First-principles data

Calculations on the (100) face of orthorhombic GeS$_2$ (Ibam) with r²SCAN+rVV10 yield a surface energy per unit area of 0.13 J/m². Calculations on the (011) surface of V12FeGe3 (Pmmm) with r²SCAN yield a vacuum work function of 4.18 eV. Calculations on the (011) face of orthorhombic ZnGeAsP (I2$_1$2$_1$2$_1$) with r²SCAN yield a surface energy per unit area of 0.83 J/m². With r²SCAN+rVV10, we obtain for BaIr2In3 (P6/mmm) a crystal density of 10.33 g/cc, an energy relative to the most stable decomposition products of 145 meV per atom, a crystal binding energy relative to isolated atoms of 4.49 eV per atom and a DOS at the Fermi level of 0.61 per eV per atom. Calculations on hexagonal Fe$_3$Ru (P-6m2) with r²SCAN yield an E$_{form}$ of 0.19 eV per atom. Calculations on tetragonal BeCdGe$_2$P$_4$ (I-4) with AFQMC on cohesion (against r²SCAN) yield a cohesive energy correction ΔE$_{coh}$ from AFQMC of 0.09 eV per atom. Calculations on boron carbide (B$_{13}$C$_2$) with the RPA on the bulk modulus (on r²SCAN's orbitals) yield a B$_0$ (RPA) of 225 GPa. In the lab, B13C2 (R-3m) shows a bulk modulus of 239 GPa (trigonal boron carbide, ordered, single crystal, 293 K, single-crystal XRD in diamond anvil cell). With r²SCAN, we obtain for monoclinic MnSiB (P2$_1$/m) (remark: the magnetic order is undecided) a site magnetic moment (max.) of 0.58 μ_B, a net magnetization of 0.00 T, a magnitude of the spin polarisation P at the Fermi energy of 0.00 % and an energy of the lowest non-ferromagnetic order relative to the ferromagnetic state of -4 meV per magnetic atom.